NiAs-type VTe (P63/mmc): theory against experiment

Volume. Measurements give 20.61 Å³/atom (diffraction). Calculations give 23.39 Å³/atom with r²SCANh, 22.55 Å³/atom with r²SCAN+rVV10, 23.23 Å³/atom with HSE06, 21.58 Å³/atom with HSE06+D3, 22.95 Å³/atom with r2SCAN and 21.83 Å³/atom with PBE.